{"formula": "VHfSSe3", "sg": "P3m1", "case": "ISPIN = 1", "xc": "PBE+D3(BJ)", "density of states within about 0.4 eV of the Fermi level [states/eV per atom]": 0.502, "energy relative to the ferromagnetic start [meV per V atom]": 81.97}
{"formula": "ZrCo6Ge6", "sg": "P6/mmm", "case": "(0001) plane strained biaxially by +3%", "xc": "PBE", "density of states within about 0.4 eV of the Fermi level [states/eV per atom]": 0.790, "energy relative to the unstrained cell [meV/atom]": 20.65, "mean in-plane stress, positive in tension [GPa]": 8.090}
{"formula": "ordered MnHg0.5Cd0.5", "sg": "Fm-3m", "case": "-1.2% uniaxial strain parallel to [111]", "xc": "PET-OMat-S (machine-learned potential)", "energy relative to the unstrained cell [meV/atom]": 1.165, "uniaxial stress, positive in tension [GPa]": -1.731}
{"formula": "half-Heusler YNiBi", "case": "(001) plane strained biaxially by +1.5%", "xc": "PET-OMAD-S (machine-learned potential)", "energy relative to the unstrained cell [meV/atom]": 5.857, "mean in-plane stress, positive in tension [GPa]": 2.780}
{"formula": "Mg2CdSn2S5", "sg": "I4/mmm", "xc": "PBE", "lowest optical phonon at the zone centre (negative if imaginary) [cm⁻¹]": 41.87}
{"formula": "NiMn2Se4", "sg": "Fd-3m", "case": "-1.5% uniaxial strain along [001]", "xc": "PBE", "remark": "doubtful", "volume [Å³ per atom]": 19.3}
{"formula": "ordered PtS1.5Se0.5", "sg": "P3m1", "case": "cell parameters taken from Zr2S3Se", "xc": "r²SCAN+rVV10", "calculated band gap [eV]": 0.70}
{"formula": "AlTaN2O", "sg": "C2/m", "case": "(001) plane strained biaxially by +2.4%", "xc": "PBEsol", "volume [Å³ per atom]": 12.2}
{"formula": "C", "sg": "R-3m", "case": "(0001) plane strained biaxially by +1.2%", "xc": "vdW-DF2", "energy relative to the unstrained cell [meV/atom]": 8.726, "mean in-plane stress, positive in tension [GPa]": 12.40}
{"formula": "cubic ZrO2", "expt.": "density = 5.89 g/cm³ (cubic, single crystal), a = 5.07 Å (fluorite)", "xc": "PBE", "density [g/cm³]": 6.104, "mean distance to the nearest neighbour [Å]": 2.216, "lattice constant a [Å]": 5.118, "mean distance from the Zr site to its 8 nearest neighbours [Å]": 2.216}
{"formula": "LiHO", "sg": "Pmc21", "expt.": "LiHO (P4/nmm): formation enthalpy = -487.23 kJ/mol, or -1.6833 eV/atom (298 K)", "xc": "PBE", "formation energy [eV per atom]": -1.56}
{"formula": "Hf2ZrMoN4", "sg": "P4mm", "case": "pressure: 2 GPa", "xc": "r²SCAN", "lattice constant a [Å]": 3.171, "lattice constant c [Å]": 9.000, "density [g/cm³]": 11.01, "mean distance to the nearest neighbour [Å]": 2.167, "shortest distance from N to its first shell of neighbours [Å]": 2.073, "longest distance from N to its first shell of neighbours [Å]": 2.438}
{"formula": "PbTiN2", "sg": "R-3m", "case": "at 8 GPa", "xc": "LAK", "density of states within about 0.2 eV of the Fermi level [states/eV per atom]": 0.104}
{"formula": "monoclinic HfO2", "sg": "P21/c", "case": "-3% uniaxial strain parallel to [100]", "expt.": "HfO2 (P21/c): a = 5.116, b = 5.172, c = 5.295 Å (on the paper's own axes); unstrained HfO2 (monoclinic, P21/c): density = 10.3 g/cm³ (powder)", "xc": "PBE", "lattice constant a [Å]": 5.013, "lattice constant b [Å]": 5.278, "lattice constant c [Å]": 5.344, "density [g/cm³]": 10.00, "mean distance to the nearest neighbour [Å]": 2.086, "shortest distance from O to its first shell of neighbours [Å]": 2.053}
{"formula": "InS", "sg": "C2/m", "case": "(010) plane strained biaxially by +2%", "expt.": "unstrained InS (orthorhombic, Pnnm): band gap = 1.9 eV", "xc": "GW (G₀W₀@PBE)", "calculated band gap [eV]": 1.21}
{"formula": "ordered Cs0.5Rb0.5I4", "sg": "Pc", "xc": "HSE06@PBE", "calculated smallest direct gap [eV]": 2.659}
{"formula": "Cr3FeSi4", "sg": "R3", "xc": "PBE", "lattice constant a [Å]": 6.477, "lattice constant c [Å]": 7.858, "density [g/cm³]": 5.656, "mean distance to the nearest neighbour [Å]": 2.306, "shortest distance from Si to its first shell of neighbours [Å]": 2.241, "longest distance from Si to its first shell of neighbours [Å]": 2.871}
{"formula": "Ga3Al3N5As", "sg": "Cm", "case": "-1% biaxial strain in the (010) plane", "xc": "PBE", "density of states within about 0.4 eV of the Fermi level [states/eV per atom]": 0.039, "energy relative to the unstrained cell [meV/atom]": 2.038, "mean in-plane stress, positive in tension [GPa]": -2.502}
{"formula": "rutile TiO2", "sg": "P42/mnm", "case": "-3% biaxial strain in the (110) plane", "xc": "vdW-DF2", "energy relative to the unstrained cell [meV/atom]": 36.71, "mean in-plane stress, positive in tension [GPa]": -18.54}
{"formula": "Fe3Pt3PdNi5", "sg": "Pm", "case": "+1% uniaxial strain parallel to [100]", "xc": "PBE", "density of states within about 0.4 eV of the Fermi level [states/eV per atom]": 0.940, "spin polarisation near the Fermi level [%]": -54.26, "largest spin moment on one atom [μB]": 3.086, "energy relative to the unstrained cell [meV/atom]": 0.810, "uniaxial stress, positive in tension [GPa]": 2.113}
{"formula": "CdZn2Te3", "sg": "I-4m2", "case": "[001], [110] shear strain component = +4.5%", "xc": "PET-MAD-S 1.6 (machine-learned potential)", "energy relative to the unstrained cell [meV/atom]": 4.797, "shear stress [GPa]": 1.112}
{"formula": "Mn2P", "sg": "P-62m", "case": "no spin", "xc": "WC", "remark": "doubtful: it includes the strain energy of another functional's geometry", "energy relative to the ferromagnetic start [meV per Mn atom]": 81.52}
{"formula": "MoCrGe2S2", "sg": "P2/m", "case": "(001) plane strained biaxially by +1.5%", "xc": "PET-OMat-S (machine-learned potential)", "volume [Å³ per atom]": 18.0}
{"formula": "Fe6CuSn4", "sg": "R-3m", "case": "pressure: 20 GPa", "xc": "PBEsol", "change in volume [%]": -10.90}